In experiments on CO2 (Pa-3) at ambient pressure, the volume is 14.82 Å³/atom (150 K, diffraction). carbon dioxide-III (external pressure of 6 GPa) was studied in BEEF-vdW, where its atomic volume equals 12.0 A^3/atom.

MgGa6Al (P4/mmm) (external pressure of 7.5 GPa) was studied in HSE, where its atomic volume equals 16.2 A^3/atom.

CaAg6Ga2 (P4/mmm) was studied in WC, where its atomic volume equals 18.6 A^3/atom.

Within r²SCAN, Au2HgSiSSe3 (Cm) is found to have an atomic volume of 25.4 A^3/atom.

Within GGA-PBEsol, Ba2Pt3AuSn4 (P-4m2) is found to have an atomic volume of 24.0 A^3/atom.

Ca4Nb2O9 (P63/m) was studied in SevenNet-l3i5 (machine-learned potential), where its atomic volume equals 14.4 A^3/atom.

Within MACE-MPA-0 (machine-learned potential), MgScRhPt (P4_2/mmc) is found to have an atomic volume of 16.2 A^3/atom.

ordered GaP0.25As0.25Sb0.5 (Amm2) was studied in WC, where its atomic volume equals 25.3 A^3/atom.